| formula | symmetry | case | experimental value | theory | result |
|---|---|---|---|---|---|
| Rb5CuSe3 | P-62m | (11-20)-plane biaxial strain: +2% | - | PBE | lattice constant a 9.206 Å; lattice constant c 5.293 Å; density 3.169 g/cm³; mean distance to the nearest neighbour 3.008 Å; shortest distance from Rb to its first shell of neighbours 3.355 Å; longest distance from Rb to its first shell of neighbours 3.599 Å |
| tetragonal PbTiO3 | P4mm | - | a = 3.9, c = 4.14 Å (tetragonal perovskite (E2_1)), density = 7.95 g/cm³ (tetragonal, single crystal, 293 K) | rev-vdW-DF2 | lattice constant a 3.901 Å; density 7.861 g/cm³; mean distance to the nearest neighbour 2.013 Å |
| wurtzite InP | P63mc | - | InP (P63mc): a = 4.142, c = 6.801 Å (nanostructure, X-ray diffraction); InP (cubic, F-43m): density = 4.79 g/cm³ | PBE | lattice constant a 4.203 Å; lattice constant c 6.896 Å; density 4.589 g/cm³; mean distance to the nearest neighbour 2.576 Å; shortest distance from P to its first shell of neighbours 2.576 Å; longest distance from P to its first shell of neighbours 2.584 Å |
| TiVO4 | P-42_1m | (001)-plane biaxial strain: +0.5% | - | PBEsol | lattice constant a 4.584 Å; lattice constant c 5.751 Å; density 4.474 g/cm³; mean distance to the nearest neighbour 1.898 Å; shortest distance from O to its first shell of neighbours 1.874 Å; longest distance from O to its first shell of neighbours 1.985 Å |
| FeGa2Te4 | P-42m | at 1.5 GPa | - | PBE | lattice constant a 5.903 Å; lattice constant c 6.001 Å; density 5.604 g/cm³; mean distance to the nearest neighbour 2.607 Å; shortest distance from Te to its first shell of neighbours 2.585 Å; longest distance from Te to its first shell of neighbours 2.662 Å |
| TaNbP2 | Cm | - | - | PBE | lattice constant a 11.90 Å; lattice constant b 3.336 Å; lattice constant c 6.690 Å; density 8.750 g/cm³; mean distance to the nearest neighbour 2.537 Å; β of the conventional cell 106.3 ° |
| W3S4Se2 | - | nanosheet, uniaxial strain ε_xx = +3%, x ∥ shortest lattice vector | - | PBEsol | lattice constant a 3.283 Å; lattice constant b 16.44 Å; mean distance to the nearest neighbour 2.418 Å; height between the outermost atoms 3.277 Å; shortest distance from W to its first shell of neighbours 2.381 Å; longest distance from W to its first shell of neighbours 2.536 Å |
| Sb4Se5S | - | nanosheet | - | PBEsol | lattice constant a 3.913 Å; lattice constant b 14.10 Å; mean distance to the nearest neighbour 2.609 Å; height between the outermost atoms 6.863 Å; shortest distance from Se to its first shell of neighbours 2.616 Å; longest distance from Se to its first shell of neighbours 3.150 Å |
| EuPbTe2 | R-3m | uniaxially strained by +1.6% along [0001] | - | PBE | lattice constant a 4.621 Å; lattice constant c 23.22 Å; density 7.127 g/cm³; mean distance to the nearest neighbour 3.291 Å; shortest distance from Pb to its first shell of neighbours 3.306 Å; longest distance from Pb to its first shell of neighbours 3.306 Å |
| WGe2SiO8 | P3 | - | - | rev-vdW-DF2 | lattice constant a 5.193 Å; lattice constant c 10.33 Å; density 3.338 g/cm³; mean distance to the nearest neighbour 1.721 Å |
| KLiH2O2 | Pm | (100)-plane biaxial strain: -3% | - | PBE | lattice constant a 4.323 Å; lattice constant b 3.501 Å; lattice constant c 5.370 Å; density 1.712 g/cm³; mean distance to the nearest neighbour 1.398 Å; shortest distance from H to its first shell of neighbours 0.969 Å |
| ilmenite NiTiO3 | R-3 | (0001)-plane biaxial strain: -1.2% | unstrained NiTiO3 (hexagonal, R-3): density = 5 g/cm³ (298 K); unstrained NiTiO3 (R-3): a = 5.03, c = 13.784 Å (295 K, powder X-ray diffraction) | PBE | lattice constant a 5.005 Å; lattice constant c 13.97 Å; density 5.080 g/cm³; mean distance to the nearest neighbour 1.908 Å; shortest distance from O to its first shell of neighbours 1.875 Å; longest distance from O to its first shell of neighbours 2.116 Å |
| WMo2VS8 | P3m1 | uniaxially strained by +2% along [11-20] | - | PBE+D3(BJ) | lattice constant a 3.153 Å; lattice constant c 23.83 Å; density 5.461 g/cm³; mean distance to the nearest neighbour 2.383 Å; shortest distance from V to its first shell of neighbours 2.344 Å; longest distance from V to its first shell of neighbours 2.360 Å |
| Ga4AsSb3 | Amm2 | uniaxially strained by +1% along [010] | - | PBE | lattice constant a 4.318 Å; lattice constant b 8.722 Å; lattice constant c 12.14 Å; density 5.224 g/cm³; mean distance to the nearest neighbour 2.603 Å; shortest distance from As to its first shell of neighbours 2.548 Å |
| CdZn3S4 | Pm | - | - | PBEsol | lattice constant a 6.345 Å; lattice constant b 3.852 Å; lattice constant c 6.723 Å; density 4.414 g/cm³; mean distance to the nearest neighbour 2.340 Å; β of the conventional cell 90.11 ° |
| Sn5Cd3O8 | Cm | (001)-plane biaxial strain: +1.2% | - | rVV10 | lattice constant a 23.79 Å; lattice constant b 4.054 Å; lattice constant c 6.155 Å; density 5.961 g/cm³; mean distance to the nearest neighbour 2.153 Å; shortest distance from Cd to its first shell of neighbours 2.256 Å |